DFT results

With HSE, we obtain for RbCuS in P63/mmc a formation energy per atom of -0.8 eV per atom. With r²SCAN, we obtain for Sr$_2$MgAlIn$_2$ in Cm, No. 8 (uniaxial [010] strain of +1.5%) a cell parameter a of 11.71 Å, a unit-cell parameter b of 5.027 Å, a c-axis length of 8.137 Å, a volumetric mass density of 4.335 g/cc, a ⟨d$_{NN}$⟩ of 3.065 Å and a min. Sr–1NN distance of 3.426 Å. With HSE, we obtain for CoMnO3 in R-3 a theoretical electronic band gap of 2.5 eV. With r²SCAN, we obtain for Ni$_3$PtN in Pm$\bar{3}$m, No. 221 a volume of 11 Å^3/atom. Calculations on TiRhAs in F-43m with RPA@r²SCAN yield a formation energy per atom of -0.9 eV per atom. Calculations on BaMg2O3 in Immm (+0.8% biaxial strain in the (100) plane) with SG4 yield a volume of 13 Å^3/atom. With r²SCAN, we obtain for YAu5 in P6/mmm a c-axis resistivity scaling figure of merit (ρ$_{0λ}$) of 8.526 10⁻¹⁶ Ω m². With GGA-PBEsol, we obtain for CoPtSi$_2$ in Pmc2$_1$, No. 26 a bulk modulus K of 206 GPa. Calculations on Mn$_4$GaC in I422, No. 97 with HISS (remark: not the ground state; doubtful) yield a volume of 10 Å^3/atom. With GGA-PBEsol, we obtain for MgY$_3$N in Pm$\bar{3}$m, No. 221 an isotropic shear modulus μ (Hill approximation) of 50.88 GPa, a Hill Young's modulus E$_H$ of 125.2 GPa, an elastic constant C$_{11}$ of 137.4 GPa, an elastic constant C$_{12}$ of 47.13 GPa, an elastic constant C$_{44}$ of 55.12 GPa and a ν (Hill average) of 0.230. Calculations on Ti$_2$VBi in P4/mmm, No. 123 with HSEsol+SOC yield a volume of 17 Å^3/atom. Calculations on ZrV$_4$W in F$\bar{4}$3m, No. 216 (at p = 6 GPa) with GGA-PBEsol yield a theoretical electronic band gap of 0.0 eV. Calculations on Cd2HgZnSe3S in Pmm2 with Stillinger-Weber (force field) yield a volume of 26 Å^3/atom. Measurements on unstrained CdS (hexagonal, P63mc) find a band gap of 2.42 eV. Calculations on wurtzite CdS in P6$_3$mc, No. 186 (uniaxial [1$\bar{1}$00] strain of -0.5%) with HSE yield a theoretical electronic band gap of 2.0 eV. Calculations on Ti$_3$Zn$_2$In in P4/mmm, No. 123 with MACE-MPA-0 (machine-learned potential) yield an isotropic shear modulus μ (Hill approximation) of 49.47 GPa, a Hill Young's modulus E$_H$ of 128.5 GPa, an elastic constant C$_{11}$ of 163.4 GPa, an elastic constant C$_{12}$ of 64.46 GPa, an elastic constant C$_{13}$ of 94.25 GPa and an elastic constant C$_{33}$ of 124.8 GPa. With GGA-PBEsol, we obtain for Cs2TlInTe2 in Pm (1 + 1 superlattice) a volume of 43 Å^3/atom. Calculations on Ga$_3$Al$_2$N$_4$P in R3m, No. 160 with r²SCAN yield a formation energy per atom of -0.8 eV per atom. In the lab, GeSb2Te4 (alloy, R-3m) shows a highest zone-centre phonon of 172.5 cm⁻¹ (film, Raman scattering at 633 nm). With rVV10, we obtain for GeSb$_2$Te$_4$ in R3m, No. 160 (-2% isotropic strain within the (0001) plane) (remark: without LO-TO splitting) a highest-frequency Γ mode without LO–TO splitting of 180 cm-1. Calculations on LaNiCuSi$_2$ in I$\bar{4}$m2, No. 119 (at the lattice parameters of ZrNiCuSi$_2$) with WC yield a N(E) within ~0.2 eV of E$_F$ of 0.575 states/eV per atom. Calculations on SrMg$_2$PtSn in Fmm2, No. 42 with r²SCAN yield a cell parameter a of 6.486 Å, a unit-cell parameter b of 6.488 Å, a c-axis length of 11.76 Å, a volumetric mass density of 6.039 g/cc, a ⟨d$_{NN}$⟩ of 2.823 Å and an average distance from Sn to its 5 nearest neighbors of 2.878 Å. With PET-MAD-S 1.6 (machine-learned potential), we obtain for YRh2AlGa in Fmm2 a frequency of the highest optical mode at Γ in the computed cell of 364.3 cm-1 and a mixing enthalpy with respect to I4/mmm YRh$_2$Ga$_2$ and I4/mmm YRh$_2$Al$_2$ of -5.871 meV atom⁻¹. With r²SCAN, we obtain for KCe$_2$FeO$_6$ in R$\bar{3}$, No. 148 a volume of 15 Å^3/atom. Calculations on NaBiHf$_2$O$_6$ in R3, No. 146 (uniaxial [11$\bar{2}$0] strain of +2%) with MACE-MPA-0 (machine-learned potential) yield a volume of 14 Å^3/atom. Calculations on Zr$_4$CN$_3$ in P$\bar{3}$m1, No. 164 with r²SCAN yield a formation energy per atom of -1.6 eV per atom. With r²SCAN-L, we obtain for Zr2PdAl3 in R-3m (+3% uniaxial strain along [1-100]) a N(E) within ~0.2 eV of E$_F$ of 0.963 states/eV per atom, a strain energy of 9.222 meV atom⁻¹ and a longitudinal stress in uniaxial tension (+) or compression (−) of 5.767 GPa. Calculations on N2Se3O in Cc with r²SCAN+D3(BJ) (remark: doubtful: two programs disagree under rVV10) yield a volume of 20 Å^3/atom. With r²SCAN, we obtain for Rb$_2$TiCl$_4$Br$_2$ in I4/mmm, No. 139 (under biaxial strain of +2.4% in the (001) plane, other dimensions fixed) (remark: without LO-TO splitting) a highest-frequency Γ mode without LO–TO splitting of 327 cm-1. With GW (G0W0@r²SCAN), we obtain for NaAgCdSiO$_4$ in I$\bar{4}$, No. 82 a theoretical direct gap E$_g$,dir of 3.215 eV. Calculations on Ag$_2$SnBr$_6$ in R$\bar{3}$, No. 148 (at p = 4 GPa) with SevenNet-0+D3(BJ) (machine-learned potential) yield a volume of 25 Å^3/atom. With MACE-MPA-0 (machine-learned potential), we obtain for SrInClBr$_2$ in P2$_1$/m, No. 11 (-2.4% isotropic strain within the (001) plane) a volume of 36 Å^3/atom. With r²SCAN, we obtain for La$_2$ScGe$_2$ in Immm, No. 71 a formation energy per atom of -0.8 eV per atom. Calculations on ordered W$_{0.5}$Mo$_{0.5}$Si in Imm2, No. 44 with SevenNet-l3i5 (machine-learned potential) (remark: without LO-TO splitting) yield a highest-frequency Γ mode without LO–TO splitting of 462 cm-1.